Calculated properties

## Pt12GaSn3 (P4/mmm), Pd substituting for Pt (site 2 of 5), 1 in 24
r2SCAN results
energy of substitution: -0.23 eV

## MoNi$_{2}$(001) slab (No. 63), t$_{film}$ = 8.3 Å
r2SCAN results
surface energy σ: 2.44 J/m2

## MgIr$_{2}$Zn$_{6}$(11$\bar{2}$0) slab (No. 166), t$_{film}$ = 7.3 Å
PBEsol results
remark: doubtful
DOS within ~0.2 eV of E$_{F}$: 0.346 states/eV per atom

## TiVGe (No. 129)
PET-OMat-S (machine-learned potential) results
atomic volume: 15.2 Å^3/atom

## In$_{3}$Sb$_{2}$(10$\bar{1}$0) slab (No. 164), t$_{film}$ = 4.2 Å
r2SCAN results
remark: doubtful
DOS within ~0.2 eV of E$_{F}$: 0.668 states/eV per atom

## SrPtPoO$_{6}$(11$\bar{2}$0) slab (No. 149), t$_{film}$ = 8.1 Å
HSE06 results
electron affinity (EA): 5.38 eV

## TaNbAu (No. 129)
r2SCAN results
a-axis length: 3.362 Å
c-axis length: 9.401 Å
density: 14.71 g/cm³
average nearest-neighbor distance: 2.827 Å
average distance between Nb and its 14 nearest neighbours: 3.050 Å
average distance between Ta and its 14 nearest neighbours: 3.033 Å

## Hf$_{3}$UN$_{4}$ (No. 221)
HSE06 results
computed band gap: 0.00 eV

## TaNi2Te3, Pd substituting for Ni (9-fold site) in a sheet, 1 in 12
HSE06 results
energy of substitution: -0.01 eV

## Ti$_{4}$C$_{2}$PSe (No. 187)
r2SCAN results
a-axis length: 3.227 Å
c-axis length: 11.53 Å
density: 5.196 g/cm³
average nearest-neighbor distance: 2.270 Å
shortest nearest-neighbor distance: 2.163 Å

## Sr$_{2}$ZnO$_{3}$ (No. 15)
HSE06 results
computed band gap: 4.17 eV

## La$_{2}$CoCuC (No. 123), neutral $\mathrm{Co_{C}}$ defect, 30 atoms per supercell, pure elements as reference
PBEsol results
ΔE$_{f}$: 2.00 eV

## Zr$_{3}$RhPd$_{2}$Al$_{3}$(10$\bar{1}$0) slab (No. 189), t$_{film}$ = 12.4 Å
HSE06 results
remark: doubtful: it includes the strain energy of another functional's geometry
surface energy σ: 2.00 J/m2

## MgZrIrAl (No. 216), $\mathrm{Ga_{Al}}$ defect, Ga doping level: 12.5%
LDA results
computed largest gap near E$_{F}$: 0.896 eV
computed occupied-unoccupied gap: 0.896 eV

## Nb$_{4}$VRu (No. 123), $\mathrm{Cu_{Ru}}$ defect, on 1 of 4 sublattice sites
HSE06 results
energy of substitution: 2.15 eV

## Hf3VC2As2 (P3m1)
LDA results
DOS within ~0.4 eV of E$_{F}$: 0.472 states/eV per atom

## ScHf$_{2}$ZrN$_{4}$ (No. 10), $\mathrm{O_{N}}$ defect (next to 3 Hf, 1 Sc and 2 Zr), on 1 of 16 sublattice sites
PBEsol results
energy of substitution: -1.33 eV

## Fe$_{4}$Pt$_{2}$Pd$_{3}$(100) slab (No. 12), t$_{film}$ = 16.0 Å
r2SCAN results
surface energy σ: 2.06 J/m2

## ThZn$_{4}$(100) slab (No. 139), t$_{film}$ = 6.3 Å
r2SCAN results
average nearest-neighbor distance: 2.622 Å
vertical distance between the film's topmost and bottommost nuclei: 4.288 Å
shortest nearest-neighbor distance: 2.389 Å

## Pd$_{2}$Sn (No. 189)
HSE06 results
computed band gap: 0.00 eV
lab value: Pd2Sn (C37, Pnma): band gap = 0 eV (a metal, no gap)

## Tl$_{4}$ZrTe$_{4}$ (No. 12), neutral $\mathrm{V_{Tl}}$ defect (5-fold site), 27 atoms per supercell, pure elements as reference
PBEsol results
ΔE$_{f}$: 0.86 eV

## FeZrBr$_{6}$ (No. 12), $\mathrm{S_{Br}}$ defect (site 2 of 2), on 1 of 24 sublattice sites
rVV10 results
energy of substitution: 1.48 eV

## A15 Nb3Sn (Pm-3n)
HSE06 results
remark: doubtful: it includes the strain energy of another functional's geometry
heat of formation: -0.28 eV/atom
lab value: NbSn0.3333 (alloy, Pm-3n): formation enthalpy = -0.1678 eV/atom (298 K, Knudsen effusion mass spectrometry at high temperature)

## MgHfPd$_{2}$ (No. 225), $\mathrm{Zr_{Hf}}$ defect, on 1 of 8 sublattice sites
HSE06 results
energy of substitution: 0.01 eV